Calculated properties

r2SCAN gives ThOsH6 (space group R-3m, #166) (+1% isotropic strain within the (10-10) plane) a volume per atom of 8.8 Å3/atom.
HSE06 predicts that La6Tl4AlGa (space group C2/m) has a volume per atom of 30.1 Å3/atom.
r²SCAN+D3(BJ)+SOC predicts that In3NSb2 (space group P3m1, #156) has a volume per atom of 27.6 Å3/atom.
r²SCAN+rVV10 predicts that Sn2SSeTe2 (space group P3m1, #156) (-1% isotropic strain within the (0001) plane) has a volume per atom of 27.8 Å3/atom.
r²SCAN+rVV10 gives Y3Lu3Al2O2 (space group Fmmm, #69) a volume per atom of 20.0 Å3/atom.
PBEsol gives MoSe3 (space group P6_322, #182) a volume per atom of 22.4 Å3/atom.
PBEsol predicts that Hg5AuCu2 (space group I4/mmm) has a volume per atom of 18.1 Å3/atom.
LDA predicts that Zn7S2Te5 (space group R3m, #160) has a volume per atom of 24.8 Å3/atom.
r²SCAN+D3(BJ)-ATM predicts that Be2PN3 (space group Cmc2_1, #36) has a volume per atom of 7.8 Å3/atom.
r2SCAN gives KNbO3 (space group P4mm) (-1.5% uniaxial strain along [001]) a volume per atom of 12.9 Å3/atom. Experiment gives unstrained KNbO3 (P4mm) a volume of 12.98 Å³/atom (diffraction).
PET-OMAD-S (machine-learned potential) gives Os3RuSe8 (space group R-3) a volume per atom of 17.4 Å3/atom.
PBEsol predicts that Rb2Li2SrP2 (space group R-3m) has a volume per atom of 32.2 Å3/atom.
PET-MAD-S 1.6 (machine-learned potential) gives MgZrAu2 (space group P6_3/mmc, #194) a volume per atom of 19.3 Å3/atom.
SevenNet-l3i5 (machine-learned potential) gives BaSbO3 (space group P-1) a volume per atom of 15.8 Å3/atom.
PBEsol predicts that In2Al3As3P2 (space group R3m) has a volume per atom of 23.8 Å3/atom.
Stillinger-Weber (force field) predicts that Hg2Zn4S5Se (space group R3m) has a volume per atom of 22.0 Å3/atom.